We ran DFT-r2SCAN on MnFe3Al8 (P4/mmm) (remark: the magnetic order is undecided) and found that its net spin moment is 0.2 μB/atom.

We ran DFT-PBEsol on Ti3Mn2FeN (Fd-3m) and found that its D$_{calc}$ is 6.53 g/cc, its E$_{hull}$ (compound itself excluded from the hull) is 53 meV per atom and its electronic DOS g(E$_F$) is 0.59 per eV per atom.

We ran DFT-r2SCAN on Ca$_2$CoO$_4$ (No. 62) and found that its net spin moment is 0.0 μB/atom.

We ran DFT-r2SCAN on SrLaTiMoO$_6$ (No. 47) and found that its ΔH$_f$ is -3.1 eV atom⁻¹.

We ran r2SCAN+rVV10 on MgZn$_2$Be$_2$Te$_5$ (No. 33) and found that its atomic volume is 27 Å^3/atom.

We ran r2SCAN+DMFT at 600 K with a fixed double counting, paramagnetic on Ti$_4$Mn$_4$Al (No. 107) and found that its calculated paramagnetic-phase band gap from dynamical mean-field theory is 0.0 eV, its largest equal-time local moment ⟨m_z²⟩^(1/2) from dynamical mean-field theory (DMFT) is 2.29 μ_B and its maximum persistent local moment μ$_{loc}$ (one Cartesian component, paramagnetic DMFT) is 1.30 μ_B.

When MgSb$_5$ (No. 12) is calculated with r2SCAN+rVV10, the D$_{calc}$ is 5.96 g/cc, the cohesive energy is 2.75 eV atom⁻¹ and the electronic DOS g(E$_F$) is 0.058 per eV per atom.

We ran r2SCAN+U on Cu$_8$Al$_4$CrGeO$_{14}$ (No. 8) and found that its atomic volume is 10 Å^3/atom.

When AlWO$_4$ (No. 12) is calculated with DFT-r2SCAN, the shear modulus G is 154 GPa and the Young's modulus is 387 GPa.

We ran r2SCAN+rVV10 on Cu$_2$Hg$_2$SnSe$_5$ (No. 9) and found that its atomic volume is 25 Å^3/atom.

When zincblende GeSi is calculated with diffusion Monte Carlo on cohesion (with LDA's fixed nodes), the E$_{coh}$ (DMC) is 4.14 eV atom⁻¹.

When MnFe2O4 (Pm) is calculated with r2SCAN+U, the atomic volume is 11 Å^3/atom. In experiments on MnFe2O4 (Fd-3m), the volume is 10.96 Å³/atom (diffraction).

When SrMg2O3 (Pmm2) is calculated with DFT-r2SCAN, the net spin moment is 0.0 μB/atom.

When ZrTi$_2$C (No. 12) is calculated with DFT-r2SCAN, the atomic volume is 16 Å^3/atom.

When a Mn$_3$Al$_5$(116) slab (No. 139) is calculated with DFT-r2SCAN, the surface energy σ is 1.5 J/m^2.

When Ti$_5$Mn$_3$Co$_2$ (No. 166) is calculated with DFT-r2SCAN, the ΔH$_f$ is -0.2 eV atom⁻¹.